DFT results

- monoclinic Cu2SiS3 [Cc], Si-site Ti (TiSi): r2SCAN, against HSE06's band edges EA − EV 1.64 eV, depth of the deepest CTL from the closest band edge 0.82 eV, defect PL peak position 1.50 eV, classical capture barrier 3.93 eV
- Ce2PI2 [P-3m1]: r2SCAN+D4 interlayer sliding barrier 0.94 meV/Å², interlayer sliding barrier (at the harder gap if there are two) 0.94 meV/Å²
- Bi3O4Cl [C2/c]: r2SCAN meta-GGA ρ_calc 7.90 g/cc, energy above the convex hull of competing phases 2 meV atom⁻¹, cohesive energy (E_coh) 3.79 eV/atom
- Re2Mo2ZnS8 [Imm2]: an optimally tuned hybrid with spin-orbit coupling calculated band gap 1.59 eV
- Sr3CrN3 [P63/m]: r2SCAN meta-GGA net spin moment 0.00 μ_B/atom
- G-phase Ni16Ta6Ge7(100) surface, spin polarization neglected: r2SCAN meta-GGA WF 4.95 eV
- IrCuBa2O6 [I4/m], double counting: following, kelvin: 600: r2SCAN+DMFT at 600 K magnetic-ion character at the poorer band edge in DMFT, set to 0 if gapless or if a wide band determines the gap 0.00 %
- Al10Ge2O19 [Cmc21]: r2SCAN meta-GGA m*_DOS,e 0.74 m_0, density of states effective mass of holes mdh 8.40 m_0, minimum energy separation to the next conduction band for states near the CBM 1.12 eV, lightest principal electron mass 0.54 m_0, largest principal value of the conduction-band effective mass tensor 2.09 m_0, splitting between the spin-up and spin-down conduction band minima 0.00 eV
- V2O5 [Pnma], interstitial Mg (Mg_i): the study of a defect in HSE06 (with r2SCAN+rVV10's lattice and size correction) deepest defect level from the nearest band edge (HSE06) 1.21 eV
- Ta3SI3Br4 [P3m1]: rev-vdW-DF2 calculated minimum direct band gap 0.79 eV
- InSiSe3 [R-3], (0001) surface: band alignment in G0W0 (on r2SCAN's bands) E_vac − E_VBM (G0W0, lowest-energy surface) 6.79 eV, EA (G0W0, most stable surface) 4.91 eV
- TiSc3O(100) surface [Pm-3m]: r2SCAN+rVV10 surface energy 1.49 J m⁻²
- CaYPt4Si4 [P4mm], (104) surface: r2SCAN meta-GGA surface energy 1.35 J m⁻²
- WLi3O4 [P2/c]: r2SCAN meta-GGA (remark: the magnetic order is undecided) maximum atomic magnetic moment μ_max 0.34 μ_B, magnetic polarization J 0.00 T, lowest energy among non-FM spin configurations, referenced to FM -5 meV per magnetic atom
- AlCo3Mn2(010) surface [Cmmm]: RPBE adsorption energy of atomic hydrogen at the GGA-RPBE level -0.67 eV, adsorption energy of atomic chlorine at the GGA-RPBE level -1.51 eV, RPBE adsorption energy difference E_ads(H) − E_ads(Cl) 0.84 eV
- MgCa3Te4 [P4/mmm]: HSE06 hybrid DFT calculated minimum direct band gap 2.24 eV
- AlCo2Fe2 [R-3m]: r2SCAN meta-GGA E_surf for the lowest-energy termination of the most easily formed face 2.31 J m⁻²
- Cr7FeSr16Sb8O48 [I4/m]: r2SCAN+U ρ_calc 6.03 g/cc, energy above the convex hull of competing phases 0 meV atom⁻¹
- BeGeN2 [Pna21]: G0W0@r2SCAN calculated G0W0 band gap 5.56 eV [measured: BeGeN2 (Pmc21): band gap 4.9 eV (powder, diffuse reflectance)]
- C49 HfSi2(010) surface: r2SCAN meta-GGA WF 4.25 eV [measured: HfSi2 (Cmcm): work function 4.51 eV (298 K)]
- ZnRhTm [Pnma]: r2SCAN meta-GGA B0 117 GPa
- Ti5Fe11O24 [P1]: r2SCAN+U volume per atom 10.4 Å3/atom
- stannite-type SnHgCu2Se4, interstitial Li (Li_i): a hydrogen-like model (on r2SCAN's band mass) (remark: a hydrogen-like estimate) defect donor level below the conduction band edge 0.01 eV, depth of the deepest CTL from the closest band edge 0.01 eV
- orthorhombic SiS2 [Ibam]: HSE06+D3 calculated band gap 3.75 eV